First-principles data

C$_{10}$H$_{10}$Cl$_{4}$I$_{2}$N$_{2}$O$_{2}$U in C2/m, #12 by hybrid DFT (HSE06) => theoretical least direct gap 3.71 eV, theoretical band gap with spin-orbit coupling 3.28 eV, theoretical least direct gap with spin-orbit coupling 3.32 eV
K3AuH2 in P21/m by hybrid DFT (HSE06) => theoretical least direct gap 3.03 eV, theoretical band gap with spin-orbit coupling 2.86 eV, theoretical least direct gap with spin-orbit coupling 2.94 eV
Rb$_{2}$CdU$_{2}$Se$_{6}$ in C2/m, #12 by hybrid DFT (HSE06) => theoretical least direct gap 2.27 eV
V3O7 in P21 by hybrid DFT (HSE06) => theoretical least direct gap 2.00 eV
KGaUCl$_{6}$ in P-31c, #163 by hybrid DFT (HSE06) => theoretical least direct gap 3.03 eV
C$_{7}$H$_{8}$N$_{2}$O$_{4}$ in P-1, #2 by hybrid DFT (HSE06) => theoretical least direct gap 3.72 eV, theoretical band gap with spin-orbit coupling 3.72 eV
CeMo$_{3}$(BO$_{3}$)$_{4}$ in R32, #155 by hybrid DFT (HSE06) => theoretical least direct gap 3.99 eV
NaGeNbO$_{5}$ in P2$_{1}$/c, #14 by DFT (r2SCAN) => theoretical least direct gap 3.78 eV
Na$_{4}$O(CO$_{3}$) in P1, #1 by hybrid DFT (HSE06) => theoretical least direct gap 3.27 eV, theoretical band gap with spin-orbit coupling 3.27 eV
BaCa2O3 in P-3m1 by GW (G₀W₀@r2SCAN) => theoretical least direct gap 4.80 eV, quasiparticle weight at valence top 0.76, quasiparticle weight at conduction bottom 0.84, theoretical band gap with spin-orbit coupling 4.57 eV, theoretical least direct gap with spin-orbit coupling 4.78 eV
wurtzite GaAs in P63mc by GW (G₀W₀@r2SCAN) => theoretical least direct gap 1.45 eV, quasiparticle weight at valence top 0.78, quasiparticle weight at conduction bottom 0.79, theoretical band gap with spin-orbit coupling 1.35 eV, theoretical least direct gap with spin-orbit coupling 1.35 eV; vs observed: GaAs (cubic, F-43m): band gap = 1.4 eV (298 K); GaAs (phase not stated): band gap = 1.43 eV (E0 gap)
RbF in Pm-3m by DFT (r2SCAN) => theoretical least direct gap 7.27 eV; vs observed: RbF (NaCl structure, Fm-3m): band gap = 10.3 eV
Na$_{5}$SrNbP$_{4}$ in Cc, #9 by hybrid DFT (HSE06) => theoretical least direct gap 2.10 eV, theoretical band gap with spin-orbit coupling 1.91 eV
SrAu$_{2}$O$_{4}$ in I4$_{1}$/a, #88 by GW (G₀W₀@r2SCAN) => theoretical least direct gap 3.36 eV, quasiparticle weight at valence top 0.74, quasiparticle weight at conduction bottom 0.76, theoretical band gap with spin-orbit coupling 3.22 eV, theoretical least direct gap with spin-orbit coupling 3.22 eV
NaSbTe$_{2}$ in R-3m, #166 by hybrid DFT (HSE06) => theoretical least direct gap 1.46 eV, theoretical band gap with spin-orbit coupling 0.97 eV, theoretical least direct gap with spin-orbit coupling 1.15 eV; vs observed: NaSbTe2 (alloy, Fm-3m): band gap = 0.47 eV
Rb$_{3}$TiF$_{7}$ in P4/mbm, #127 by hybrid DFT (HSE06) => theoretical least direct gap 5.28 eV, theoretical band gap with spin-orbit coupling 5.26 eV
NaPtPaS$_{3}$ in Cmcm, #63 by hybrid DFT (HSE06) => theoretical least direct gap 1.46 eV, theoretical band gap with spin-orbit coupling 1.27 eV, theoretical least direct gap with spin-orbit coupling 1.36 eV
Fr$_{2}$TlScF$_{6}$ in Fm-3m, #225 by hybrid DFT (HSE06) => theoretical least direct gap 6.56 eV, theoretical band gap with spin-orbit coupling 5.96 eV, theoretical least direct gap with spin-orbit coupling 6.12 eV
C11H12NO5P in P21 by r2SCAN+rVV10 => theoretical least direct gap 3.47 eV
Ag$_{5}$Pd$_{2}$F$_{12}$ in P-1, #2 by hybrid DFT (HSE06) => theoretical least direct gap 1.82 eV
K2Ba2NpO6 in C2/m by hybrid DFT (HSE06) => theoretical least direct gap 4.15 eV
TbAgTe2 in P-421m by GW (G₀W₀@r2SCAN) (remark: 4f levels left out) => theoretical least direct gap 1.73 eV, quasiparticle weight at valence top 0.78, quasiparticle weight at conduction bottom 0.79, theoretical band gap with spin-orbit coupling 1.60 eV, theoretical least direct gap with spin-orbit coupling 1.65 eV
C$_{5}$H$_{9}$NO in P2$_{1}$/c, #14 by hybrid DFT (HSE06) => theoretical least direct gap 6.17 eV, theoretical band gap with spin-orbit coupling 6.03 eV
Na2CaP4O12 in P4/nbm by hybrid DFT (HSE06) => theoretical least direct gap 7.51 eV, theoretical band gap with spin-orbit coupling 7.51 eV
NaAuO in I4/mmm, #139 by hybrid DFT (HSE06) => theoretical least direct gap 2.72 eV, theoretical band gap with spin-orbit coupling 1.92 eV, theoretical least direct gap with spin-orbit coupling 2.34 eV
CuSn(BO$_{3}$)$_{2}$ in P-1, #2 by DFT (r2SCAN) => theoretical least direct gap 1.40 eV, theoretical band gap with spin-orbit coupling 1.39 eV
K$_{2}$SrP$_{2}$O$_{6}$ in C2/m, #12 by hybrid DFT (HSE06) => theoretical least direct gap 6.82 eV, theoretical band gap with spin-orbit coupling 6.32 eV
BaMg$_{2}$V$_{2}$O$_{8}$ in I4$_{1}$/acd, #142 by DFT (r2SCAN) => theoretical least direct gap 4.04 eV
Cs$_{2}$SrP$_{4}$O$_{12}$ in I-4, #82 by hybrid DFT (HSE06) => theoretical least direct gap 7.52 eV, theoretical band gap with spin-orbit coupling 7.47 eV
LiV3O6(TeO3)2 in P-1 by hybrid DFT (HSE06) => theoretical least direct gap 3.11 eV, theoretical band gap with spin-orbit coupling 3.11 eV, theoretical least direct gap with spin-orbit coupling 3.11 eV
C$_{13}$H$_{23}$ClO in P2$_{1}$, #4 by hybrid DFT (HSE06) => theoretical least direct gap 6.26 eV, theoretical band gap with spin-orbit coupling 6.26 eV
CsVMoF$_{6}$ in Imma, #74 by hybrid DFT (HSE06) => theoretical least direct gap 2.33 eV